DFT results

[DFT (r2SCAN)] Cu3GaAl2Se6 (C2): formation energy from the elements = -0.7 eV atom⁻¹
[DFT (r2SCAN)] SrNi₃Al₂ (P6/mmm, #191), Zn-for-Al substitution, 1 in 12: cell length a = 5.391 Å, lattice parameter c = 3.749 Å, mean distance between the dopant and its 6 nearest neighbours = 2.450 Å, ΔV_atom/V_atom = -0.189 %
[DFT (LDA)] In₂Ga₂PSb₃ (R3̄m, #166), neutral In self-interstitial, 32-atom cell, from the pure elements (remark: doubtful: it includes the strain energy of another functional's geometry): energy of formation = 0.2 eV
[HSEsol] SiBiTe₃ (P3̄1m, #162): electron band mass = 0.25 m_0
[hybrid DFT (HSE06)] chalcopyrite MgSiAs₂, Au-for-Si substitution, 6.25% Au: calculated widest band gap in the vicinity of the Fermi level = 0.785 eV, calculated ε(lowest unoccupied) − ε(highest occupied) = 0.000 eV, maximum local spin moment = 0.092 μ_B; vs experimental value: undoped MgSiAs2 (I-42d): band gap = 1.83 eV
[optB88-vdW] Pd4Te (P-421c): calculated E_gap = 0.0 eV
[DFT (PBEsol)] Mg₈YZn₄ (I4/mmm, #139), Li-for-Mg substitution (14-fold site), 1 in 32 (remark: doubtful): substitution energy E_sub = -0.1 eV
[optB88-vdW] TiNb2As (I-4) (remark: doubtful: it includes the strain energy of another functional's geometry): formation energy from the elements = -0.5 eV atom⁻¹
[r²SCAN+D3(BJ)-ATM] Zr₅Te₆ (P3̄m1, #164), Ti-for-Zr substitution (site 4 of 4), 1 in 15: substitution energy E_sub = 0.6 eV
[r²SCAN+rVV10] WPdNi₂Ge₂ (P4mm, #99), neutral B in an interstitial position, 24-atom cell, from the pure elements: energy of formation = 1.0 eV
[HISS] CaGaAsO (P6₃mc, #186): calculated E_gap = 2.7 eV
[hybrid DFT (HSE06)] gamma-MoC, Ge-for-Mo substitution, 1 in 18: average DOS within approximately ±0.4 eV of the Fermi level = 0.205 states/eV per atom
[PET-OMat-S (machine-learned potential)] Sr₂Cu₆As₅ (I4/mmm, #139): atomic volume = 18 Å³/atom
[HISS] Al₁₂Si (Im3̄, #204), (001) slab, 11.4 Å film (remark: doubtful: it includes the strain energy of another functional's geometry): surface energy σ = 0.9 J/m^2
[PET-OMat-S (machine-learned potential)] W₂Fe₃P (P6₃/mmc, #194), neutral Fe-on-P antisite, 36-atom cell, from the pure elements: energy of formation = 1.6 eV
[DFT (PBEsol)] W2PtPd3, (110) film, about 9 Å thick (on the ordered crystal's own axes), with Ag for the outermost Pd: average DOS within approximately ±0.2 eV of the Fermi level = 0.600 states/eV per atom
[MS0] Rh₆Al₆Si₂Ge (R3̄, #148): calculated E_gap = 0.0 eV
[r²SCAN+D3(BJ)] CaScCuSe₃ (P2₁/m, #11), (010) slab, 7.7 Å film: E_vac − E_CBM = 3.5 eV
[hybrid DFT (HSE06)] La₆As₂SeS₃ (C2/m, #12), neutral vacant S site (site 1 of 2), 36-atom cell: average DOS within approximately ±0.4 eV of the Fermi level = 0.381 states/eV per atom
[DFT (PBEsol)] PbMn₂O₆ (P3̄1m, #162), vanadium-for-Mn substitution, 1 in 6 (remark: not the ground state): substitution energy E_sub = -2.7 eV
[hybrid DFT (HSE06)] Cu₆ZnO₈ (I4/mmm, #139), F-for-O substitution, 1 in 16: substitution energy E_sub = -1.2 eV
[PBEsol+SOC] MnAl (P4/mmm, #123), (101) slab, 6.4 Å film: surface energy σ = 2.0 J/m^2
[HISS] pyrite PdN2 (Pa-3), (001) surface, 12.1 Å film (remark: doubtful: it includes the strain energy of another functional's geometry): surface energy σ = -3.5 J/m^2
[vdW-DF3-opt1] TiRh, (001)-oriented film, about 8 Å thick, with Ir for the outermost Rh: average DOS within approximately ±0.2 eV of the Fermi level = 0.806 states/eV per atom
[DFT (PBEsol)] Ga₅P₂As₂Sb (C2, #5), (100) slab, 8.9 Å film: E_vac − E_VBM = 4.7 eV
[DFT (r2SCAN)] Ti2CoIn (C2/m), (100) surface, 18.5 Å film: average DOS within approximately ±0.2 eV of the Fermi level = 0.799 states/eV per atom
[DFT (PBEsol)] Ru₃Rh (Imm2, #44) (remark: without LO-TO splitting): top zone-centre optical mode = 262 1/cm
[TASK] InAl₃BAs₅ (R3m, #160), (112̄0) slab, 5.9 Å film: E_vac − E_CBM = 4.2 eV
[DFT (PBEsol)] SbAs2Se6 (C2/c): Debye temperature derived from elastic moduli = 212.2 K
[DFT (PBEsol)] orthorhombic inverse perovskite Sr₃SiO, (100) slab, 10.6 Å film: surface energy σ = 0.6 J/m^2
[r²SCAN+D3(BJ)] Y₂ScN₃ (Cmc2₁, #36), neutral H in an interstitial position, 36-atom cell, from the pure elements: energy of formation = 1.0 eV
[HISS] UB₁₂ (Fm3̄m, #225), (001) slab, 11.1 Å film: work function Φ = 5.1 eV; vs experimental value: UB12 (Fm-3m): work function = 2.96 eV (298 K)